Simulation summary

According to DFT-PBEsol, Fe2PI in R-3m, rhombohedral has a density of states within about 0.2 eV of the Fermi level of 0.959 states/eV per atom, a mean Fermi velocity of 2.042 10⁵ m/s, a spin polarisation near the Fermi level of -40.50 % and a largest spin moment on one atom of 0.966 μB.
According to DFT-PBEsol, SrCa6Ge in P4/mmm (on the lattice of SrCa6Pb) has a mean distance to the nearest neighbour of 3.536 Å and a mean distance from the Ge site to its 12 nearest neighbours of 3.558 Å.
According to DFT (r2SCAN), Te2V2O9 in Fdd2 (+3% biaxial strain in the (001) plane) (remark: doubtful) has a hole mass (harmonic mean over directions) of 2.622 m_e.
According to revPBE, Cr3Mn3Zn2C2 in P4mm, tetragonal has a density of states within about 0.2 eV of the Fermi level of 0.936 states/eV per atom, a spin polarisation near the Fermi level of 16.96 % and a largest spin moment on one atom of 2.517 μB.
At the DFT (r2SCAN) level, Ta3Nb3C2As4 in P-3m1, trigonal shows a volume of 15.6 Å³ per atom.
At the DFT-PBE level, ordered GaP0.5Sb0.5 in P3m1, trigonal shows a density of 4.802 g/cm³, a mean distance to the nearest neighbour of 2.470 Å, a lattice constant a of 4.131 Å, a lattice constant c of 6.836 Å and a mean distance from the Ga site to its 4 nearest neighbours of 2.545 Å.
In experiments on CdCl2 (R-3m), the volume is 24.94 Å³/atom (diffraction). According to vdW-DF-cx, CdCl2 in R-3m, rhombohedral has a volume of 24.9 Å³ per atom.
According to PBE+D3(BJ), TlGaSeTe in R3m (remark: doubtful) has a lattice constant c of 24.80 Å.
At the PET-OMat-S (machine-learned potential) level, La2Ni5Cu5 in Amm2, orthorhombic shows a lowest optical phonon at the zone centre (negative if imaginary) of 74.29 cm⁻¹.
According to DFT-PBE, TaRu2Al in P4/mmm, tetragonal (under uniaxial strain of +0.75% in the [100] direction) has a volume of 14.9 Å³ per atom.
At the PET-OMAD-S (machine-learned potential) level, Li6SiWO8 in Pm shows a lowest optical phonon at the zone centre (negative if imaginary) of 117.8 cm⁻¹.
According to MS2, KAuSeO6 in P312, trigonal has a calculated smallest direct gap of 1.866 eV.
According to DFT-PBEsol, PtPd2 in Immm, orthorhombic has a density of states within about 0.2 eV of the Fermi level of 2.080 states/eV per atom and a mean Fermi velocity of 2.755 10⁵ m/s.
At the DFT-PBEsol level, ordered TiSi0.5Sn0.5 in Pmmm, orthorhombic (at the lattice parameters of Ti2SiGe) shows a density of states within about 0.2 eV of the Fermi level of 0.602 states/eV per atom.
At the PET-MAD-S 1.6+D3(BJ) (machine-learned potential) level, Hf3SiO8 in P2/m, monoclinic (at 3 gigapascals) shows a volume of 11.1 Å³ per atom.
According to DFT-PBEsol, Pb2RuNbO6 in P4/mbm (remark: doubtful: it includes the strain energy of another functional's geometry) has an energy relative to the I4/m order of 16.17 meV/atom.
As measured, CaS (Fm-3m) has a highest zone-centre phonon of 229 cm⁻¹ (single crystal, infrared reflection). According to LAK, rock-salt CaS in Fm-3m (remark: without LO-TO splitting) has a top optical phonon of 234 cm⁻¹.
At the SevenNet-l3i5 (machine-learned potential) level, La3Re2O10 in C2/m (-1.5% biaxial strain in the (001) plane) shows an energy relative to the unstrained cell of 2.900 meV/atom and a mean in-plane stress, positive in tension of -2.280 GPa.
At the rSCAN level, ordered Sn0.5Ge0.25Si0.25 in P3m1, trigonal (remark: doubtful: it includes the strain energy of another functional's geometry) shows an energy of formation of 0.10 eV per atom.
According to DFT-PBEsol, ordered PbS0.5Se0.5 in R-3m, rhombohedral (at 4.5 gigapascals) has a lattice constant a of 4.151 Å, a lattice constant c of 20.30 Å, a density of 8.639 g/cm³, a mean distance to the nearest neighbour of 2.914 Å, a shortest distance from S to its first shell of neighbours of 2.895 Å and a longest distance from S to its first shell of neighbours of 2.895 Å.
Experimentally, unstrained BiB3O6 (C2) has a volume of 11.13 Å³/atom (diffraction). At the DFT (r2SCAN) level, α-BiB3O6 in C2, monoclinic (under uniaxial strain of -2.4% in the [001] direction) shows a volume of 11.1 Å³ per atom.
According to GFN1-xTB (tight binding), a nanosheet of PbSe has a lowest optical phonon at the zone centre (negative if imaginary) of 42.54 cm⁻¹.
At the HSE06@PBE level, W3MoS4Se4 in Pm, monoclinic (under uniaxial strain of -0.75% in the [010] direction) shows a calculated smallest direct gap of 1.640 eV.
Experiment gives GeZrO4 (I41/a) a bulk modulus of 238 GPa. At the DFT (r2SCAN) level, GeZrO4 in Cmmm, orthorhombic shows a bulk modulus of 228 GPa.